Calculated properties

Compound & Symmetry & Theory & Result & experiment \\
\hline
antifluorite K₂S & - & PET-OMATPES (a learned potential that was trained on r2SCAN), at its own relaxed structure and not DFT's & ΔEf -1.3 eV atom⁻¹ & formation enthalpy = -376 kJ/mol (298 K) \\
Pb3 Zr5 & P6₃/mcm, no. 193 & PBE+D3 & volume per atom 23 Å3/atom & volume = 23.04 Å³/atom (diffraction) \\